DFT (PBE) predicts that FeCoSi$_4$ in R$\bar{3}$m (ε$_{biax}$ = -1.2% in the (0001) plane) has an average volume per atom of 12.8 Å³ per atom.
HSE06@PBE gives zircon-type LaPO$_4$ a calculated band gap of 7.87 eV. Measurements on LaPO4 (P21/c) find a band gap of 8.7 eV.
DFT (PBE) gives SnGe2O6 in C2 (remark: doubtful) a hole effective mass (harmonic mean over directions) of 5.135 mₑ.
DFT (PBEsol) gives SrBiSbO$_6$ in P312 (under 20 GPa pressure) a frequency of the lowest Γ-point optical mode (negative values denote imaginary frequencies) of -35.84 cm^-1, an average high-frequency dielectric constant of 4.154, a zero-frequency electronic refractive index (directional average) of 2.038 and a Δn (n$_e$ − n$_o$) of -0.206.
LAK gives Y$_2$O$_2$Se in P$\bar{3}$m1 a hole effective mass (harmonic mean over directions) of 0.735 mₑ.
DFT (PBE) gives a sheet of TiVSe2Te2 (-2% biaxial strain in its plane) a mean density of states in a window of roughly ±0.2 eV centred on E$_F$ of 0.566 states/eV per atom, a degree of spin polarisation around E$_F$ of 31.13 % and a largest single-site spin moment (m$_{max}$) of 1.062 μ_B.
PW91 predicts that NiCu$_2$Be in P4/mmm (lattice parameters set to NiCu$_2$Zn values) has a mean density of states in a window of roughly ±0.2 eV centred on E$_F$ of 0.315 states/eV per atom, an average electron speed at the Fermi level of 6.114 10⁵ m/s and a largest single-site spin moment (m$_{max}$) of 0.000 μ_B.
DFT (PBEsol) gives InGaAlSb$_3$ in P3m1 (remark: without LO-TO splitting) a highest phonon wavenumber at q = 0 (without LO–TO splitting) of 313 cm^-1.
r2SCAN meta-GGA gives perovskite SrMoO$_3$ in Pm$\bar{3}$m a polycrystalline Poisson's ratio ν (Hill average) of 0.305, a polycrystalline longitudinal elastic wave velocity v$_l$ of 7.227 km/s, a polycrystalline shear wave velocity of 3.824 km/s and a Θ$_D$ (elastic) of 547.5 K. Experimentally, it has a Debye temperature of 510 K (polycrystal, 89% dense, from elastic constants, ultrasonic pulse-echo sound speeds).
DFT-LDA predicts that Ti$_4$Nb$_3$Al$_9$ in P4/mmm has a mean density of states in a window of roughly ±0.4 eV centred on E$_F$ of 0.639 states/eV per atom.
PBE+D3(BJ) gives nantokite (CuCl) (ε$_{biax}$ = -0.75% in the (110) plane) an average volume per atom of 19.1 Å³ per atom. Measurements on unstrained CuCl (F-43m) find a volume of 19.90 Å³/atom (diffraction).
PET-OMat-S (machine-learned potential) predicts that Sc$_4$Te in P$\bar{4}$2$_1$c has a modulus of rigidity (Hill average) of 30.98 GPa, a Young's modulus E in the Hill approximation of 78.56 GPa, an elastic stiffness coefficient c$_{11}$ of 98.99 GPa, an elastic stiffness coefficient c$_{12}$ of 43.04 GPa, an elastic stiffness coefficient c$_{13}$ of 32.41 GPa and an elastic stiffness coefficient c$_{33}$ of 95.19 GPa.
HSE06@PBE predicts that a freestanding sheet of Hf₂TeSeS₂ (in-plane strain: +1%, biaxial) has a calculated band gap of 1.56 eV.
CHGNet 0.3.0 (machine-learned potential) gives MgZn$_4$S$_5$ in R3m (-3.6% [11$\bar{2}$0] uniaxial strain, lateral dimensions fixed) a strain energy per atom of 7.838 meV atom⁻¹ and a stress along the uniaxial loading direction (positive for tension) of -3.387 GPa.
DFT (PBEsol) gives MgAl in R-3m (+1.5% uniaxial strain along [1-100]) a mean density of states in a window of roughly ±0.2 eV centred on E$_F$ of 0.411 states/eV per atom, an average electron speed at the Fermi level of 11.81 10⁵ m/s, a strain energy per atom of 1.062 meV atom⁻¹ and a stress along the uniaxial loading direction (positive for tension) of 1.267 GPa.
DFT (PBEsol) gives Th$_2$P$_2$SeS in P2$_1$/m (under 4 GPa pressure) an average volume per atom of 20.8 Å³ per atom.